Compound & Symmetry & System & Functional & Remark & Work function [eV] & experiment \\
\hline
TiNbSi$_{4}$ (110) surface & F222 & slab thickness = 8.3 Å & r²SCAN+SOC & - & 4.22 & - \\
CdCl2-type CoCl2 & R-3m & sheet, 4 layers & vdW-DF-cx & - & 6.13 & - \\
Sc3In2N5 & C2/m & (100) surface, 18.4 Å film & DFT (PBEsol) & - & 5.12 & - \\
orthorhombic platinum silicide (001) surface & - & slab thickness = 11.8 Å & DFT (PBEsol) & - & 4.77 & PtSi (Pnma): work function 5.4 eV (approximate mid-value of reported values) \\
AlB2-type zirconium diboride (11$\bar{2}$0) surface & P6/mmm & slab thickness = 7.8 Å & r2SCAN meta-GGA & - & 3.95 & ZrB2 (P6/mmm): work function 3.67 eV (extrapolated to 0 K; increases linearly with temperature, thermionic emission) \\
Ni$_{2}$Al$_{5}$ (110) surface & C2/m & slab thickness = 10.6 Å & r²SCAN+rVV10 & - & 4.19 & - \\
α-iron (111) surface & - & slab thickness = 7.2 Å & DFT (PBEsol) & - & 4.08 & work function 4.81 eV ((111) face) \\
Sc$_{3}$Pb (100) surface & I4/mmm & slab thickness = 4.3 Å & BLYP & - & 2.15 & - \\
C54-titanium disilicide (010) surface & - & slab thickness = 6.1 Å & DFT (PBEsol) & - & 4.74 & TiSi2 (Fddd): work function 4 eV (approximate mid-value of reported values) \\
Y$_{2}$In (10$\bar{1}$0) surface & P6$_{3}$/mmc & slab thickness = 9.2 Å & DFT (PBEsol) & - & 3.54 & - \\
WAl12 & Im-3 & (001) surface, 7.5 Å film & DFT (PBE) & - & 4.04 & - \\
ZrC (zirconium carbide) & - & slab cut parallel to the (001) plane, slab thickness of about 9 Å & revPBE & - & 3.49 & - \\
AgIn & P-6m2 & (11-20) surface, 9.5 Å film & DFT (PBEsol) & - & 4.08 & - \\
Nb$_{2}$Cr$_{2}$CN (010) surface & P2$_{1}$/m & slab thickness = 4.6 Å & r²SCAN+rVV10 & doubtful & 4.16 & - \\
CsCl-type cobalt aluminide (110) surface & - & slab thickness = 8.0 Å & DFT-LDA & - & 5.02 & - \\
SrCaSi (010) surface & Pnma & slab thickness = 4.9 Å & r2SCAN meta-GGA & - & 2.03 & - \\
Ag & Fm-3m & (111) surface, 11.7 Å film & DFT (PBE) & - & 4.49 & work function 4.48 eV ((111) face) \\
CoCuGa3 & P3m1 & (11-20) surface, 8.2 Å film & DFT (PBE) & - & 4.57 & - \\
TaWMo (11$\bar{2}$0) surface & P3m1 & slab thickness = 4.5 Å & DFT (PBEsol) & - & 4.61 & - \\
orthorhombic nickel germanide (100) surface & Pnma & slab thickness = 10.6 Å & r2SCAN meta-GGA & - & 4.77 & - \\
NbO & Pm-3m & (110) surface, 6.9 Å film & DFT (PBEsol) & - & 3.13 & - \\
RuCoGeSi (100) surface & P2$_{1}$ & slab thickness = 9.2 Å & r2SCAN meta-GGA & doubtful & 4.35 & - \\
AuCuSn2 & P-3m1 & (10-10) surface, 7.3 Å film & optB88-vdW & - & 4.22 & - \\
D1a WNi$_{4}$ (001) surface & - & slab thickness = 7.1 Å & DFT (PBEsol) & - & 4.90 & - \\
HfNbC$_{2}$ (110) surface & P4/mmm & slab thickness = 9.1 Å & DFT (PBE) & - & 3.50 & - \\
ZrTiGe$_{2}$Si$_{2}$ (100) surface & C2 & slab thickness = 8.7 Å & DFT (PBEsol) & - & 4.07 & - \\
PdNiSi$_{2}$ (100) surface & Pmn2$_{1}$ & slab thickness = 5.1 Å & r²SCAN+rVV10 & - & 4.61 & - \\
rocksalt indium nitride (001) surface & Fm$\bar{3}$m & slab thickness = 7.1 Å & DFT (PBE) & - & 4.31 & - \\
TiNb3C2N2 & P-6m2 & (11-20) surface, 4.6 Å film & DFT (PBE) & - & 3.80 & - \\
AlCu & - & (10-10) film, about 7 Å thick ({211} on the underlying cubic axes) & DFT (PBE) & - & 4.25 & - \\
Li$_{3}$In (100) surface & I4/mmm & slab thickness = 6.3 Å & r2SCAN meta-GGA & - & 3.31 & - \\
CuIn2 & C2/m & (010) surface, 8.6 Å film & optB86b-vdW & - & 4.19 & - \\